Calculated properties

We ran GGA-PBEsol on Cs2MoOBr5 (space group I4mm) (-1.5% biaxial strain in the (001) plane) and found that its largest atomic spin magnetic moment is 0.433 μ_B, its ΔE vs. the undeformed cell is 0.780 meV per atom and its ⟨σ<sub>∥</sub>⟩ (tension positive) is -0.267 GPa.
When MgBeGe2AsP3 (space group P1) is calculated with GGA-PBEsol, the V/N is 20 Å3/atom.
When ZrSi<sub>2</sub> (zirconium disilicide) (space group Cmcm, No. 63) is calculated with HSE12s, the density of states N(E) averaged over approximately E<sub>F</sub> ± 0.2 eV is 0.218 states/eV per atom.
We ran PET-OMat-S (machine-learned potential) on Ti2VSi6 (space group C222) and found that its V/N is 14 Å3/atom.
We ran SCAN on CoNi<sub>2</sub>AgAl<sub>4</sub> (space group P4/mmm, No. 123) and found that its density of states N(E) averaged over approximately E<sub>F</sub> ± 0.2 eV is 0.523 states/eV per atom.
When Ta<sub>2</sub>V<sub>3</sub>C<sub>2</sub>N<sub>3</sub> (space group P3m1, No. 156) is calculated with HSE, the density of states N(E) averaged over approximately E<sub>F</sub> ± 0.2 eV is 0.388 states/eV per atom.
We ran r2SCAN+D3(BJ) on TiPtS<sub>2</sub>Se<sub>2</sub> (space group P3m1, No. 156) (-3% [1-100] uniaxial strain) and found that its cell parameter a is 3.484 Å, its c-axis length is 11.42 Å, its mass density is 6.313 g/cm3, its mean nearest-neighbour distance is 2.428 Å, its minimum first-shell distance around Se is 2.461 Å and its longest Se bond length in the first coordination shell is 2.581 Å.
We ran r²SCAN on CsRbLi<sub>2</sub>I<sub>4</sub> (space group Imm2, No. 44) (biaxial ε<sub>∥</sub> = +2%, (100) plane) and found that its mean electronic dielectric constant ε<sub>∞</sub> is 2.872 and its direction-averaged n(0) is 1.695.
We ran GGA-PBEsol on Zr<sub>2</sub>WNi (space group P4/mmm, No. 123) and found that its density of states N(E) averaged over approximately E<sub>F</sub> ± 0.2 eV is 0.870 states/eV per atom, its ⟨v<sub>F</sub>⟩ is 3.538 10⁵ m/s, its Voigt–Reuss–Hill shear modulus is 49.95 GPa, its isotropic Young's modulus in the Voigt–Reuss–Hill (VRH) scheme is 135.6 GPa, its C<sub>11</sub> is 232.5 GPa and its C<sub>12</sub> is 145.3 GPa.
We ran r²SCAN on LaPtSb (space group F-43m, No. 216) and found that its formation energy is -1.3 eV atom⁻¹.
When cubic strontium dichloride is calculated with DD-RSH-CAM, the calculated E<sub>g</sub> is 8.4 eV. In experiments on SrCl2 (Fm-3m), the band gap is 7.5 eV (Cl K and L2).
When NaNbOCl4 (space group C2) is calculated with rVV10, the m<sub>e</sub>* is 1.34 m_0.
When SiO<sub>2</sub> (silicon(IV) oxide) (space group C2, No. 5) is calculated with HSE, the calculated E<sub>g</sub> is 7.5 eV. Experimentally, SiO2 (α-quartz, P3121) has a band gap of 8.9 eV.
When WRuSiGe<sub>3</sub> (space group Amm2, No. 38) is calculated with GGA-PBEsol, the V/N is 14 Å3/atom.
We ran r²SCAN on Ag<sub>2</sub>HgSiS<sub>4</sub> (space group I-42m, No. 121) (remark: doubtful: two programs disagree under PBEsol) and found that its hole effective mass (harmonic mean over directions) is 0.936 m_0.
We ran PBEsol+SOC on MoReS3Te (space group P3m1) and found that its density of states N(E) averaged over approximately E<sub>F</sub> ± 0.2 eV is 0.387 states/eV per atom.